CaZn2Sb2 (P-3m1): calculated and measured properties

Lattice constant a
- measured: 4.434 Å (trigonal CaAl2Si2 type, 173 K, single crystal x-ray diffraction)
- calculated, LDA: 4.369 Å
- calculated, GGA-PBEsol: 4.418 Å
- calculated, r²SCAN: 4.444 Å
- calculated, GGA-PBE: 4.495 Å

Volume
- measured: 25.50 Å³/atom (diffraction)
- calculated, MACE-MPA-0 (machine-learned potential): 26.33 Å³/atom
- calculated, PET-OMAD-S (machine-learned potential): 24.68 Å³/atom
- calculated, LDA: 23.95 Å³/atom
- calculated, HSEsol: 24.89 Å³/atom
- calculated, r²SCAN+D4: 25.13 Å³/atom
- calculated, GGA-PBEsol: 24.82 Å³/atom
- calculated, r²SCAN: 25.49 Å³/atom
- calculated, vdW-DF-cx: 24.94 Å³/atom
- calculated, r²SCAN+rVV10: 25.09 Å³/atom
- calculated, GGA-PBE: 26.16 Å³/atom
- calculated, HSE: 25.81 Å³/atom
- calculated, PET-OMat-S (machine-learned potential): 26.18 Å³/atom
- calculated, SevenNet-0 (machine-learned potential): 26.33 Å³/atom
- calculated, optB86b-vdW: 25.43 Å³/atom